- tetragonal TaMo₇Ge₄Si₁₂ [P4/mmm, #123]: r²SCAN theoretical bandgap energy 0.0 eV
- scheelite strontium tungstate [I4₁/a, #88]: DD-r2SCANH with spin-orbit coupling theoretical bandgap energy 7.5 eV
- tetragonal Ta₅W₁₇GeSb [I4/mmm, #139]: r²SCAN theoretical bandgap energy 0.0 eV
- hexagonal Rb₂B₃C₂₂ [P6̄2m, #189]: r²SCAN theoretical bandgap energy 0.7 eV
- Tl2GeO3 [P-1]: HSE theoretical bandgap energy 2.6 eV
- orthorhombic CuAsS₂ [Pnma, #62]: HSE theoretical bandgap energy 1.2 eV
- AuAlF8 [P21]: r2SCAN+rVV10 theoretical bandgap energy 1.9 eV
- tetragonal Cu₂GaAlTe₄ [I4̄, #82]: HSE theoretical bandgap energy 1.6 eV [measured: Cu2GaAlTe4 (alloy, I-42d): band gap 1.65 eV (film, optical absorption)]
- CsAl5Sb4Te2 [I-4m2]: HSE theoretical bandgap energy 1.7 eV
- orthorhombic Cr₂Zr₂SnO₁₂ [Pbcn, #60]: r²SCAN theoretical bandgap energy 2.5 eV
- Ce3CdAlS7 [P63]: HSE theoretical bandgap energy 3.2 eV
- Ta3O7I [Cmcm]: r²SCAN theoretical bandgap energy 1.1 eV
- monoclinic LiGdGe₂₈Te₆Se₂₄ [Pm, #6]: r²SCAN theoretical bandgap energy 0.6 eV
- Zr23O4N28 [P-43m], no spin: r²SCAN theoretical bandgap energy 1.1 eV
- triclinic Pb₄SiS₅ [P1, #1]: G0W0 with spin-orbit coupling theoretical bandgap energy 1.2 eV
- trigonal Ca₂LaHf₆N₉ [P3̄1m, #162]: r²SCAN theoretical bandgap energy 0.0 eV
- tetragonal Rb₅Na₂Ag₈V₅O₂₀ [I4̄, #82]: HSE theoretical bandgap energy 3.0 eV
- LaN [P4/nmm]: HSE theoretical bandgap energy 0.7 eV
- monoclinic Na₂ZrSnS₄ [P2/c, #13]: r2SCAN+rVV10 theoretical bandgap energy 1.1 eV
- orthorhombic B₃ON₂F [Pnma, #62]: DD-r2SCANH theoretical bandgap energy 8.3 eV
- orthorhombic Zr₂TiN₃ [Immm, #71]: r²SCAN theoretical bandgap energy 0.0 eV
- triclinic thallium niobate [P1, #1]: r²SCAN theoretical bandgap energy 1.4 eV
- trigonal Ba₂CaH₆ [P3̄m1, #164]: r2SCAN+rVV10 theoretical bandgap energy 2.6 eV
- Li4Ca3AlPN6 [P2/m]: HSE theoretical bandgap energy 3.2 eV
- monoclinic In₂SeS₂ [Cc, #9]: HSE theoretical bandgap energy 1.5 eV
- orthorhombic In₂AlN₃ [Imm2, #44]: r²SCAN theoretical bandgap energy 0.9 eV
- LiTiP2O7 [P21]: r2SCAN+U theoretical bandgap energy 2.0 eV
- monoclinic Sr₇MgBi₄I₄ [Pc, #7]: r2SCAN+rVV10 theoretical bandgap energy 1.4 eV
- TiOI2 [Cmc21]: HSE theoretical bandgap energy 2.8 eV
- monoclinic B₃AsO₆ [Cc, #9]: r2SCAN+rVV10 theoretical bandgap energy 5.7 eV
- rhombohedral CsPd₂Te₃ [R3̄m, #166]: HSE theoretical bandgap energy 0.7 eV
- tetragonal LaPaO₄ [P4/mmm, #123]: HSE theoretical bandgap energy 3.9 eV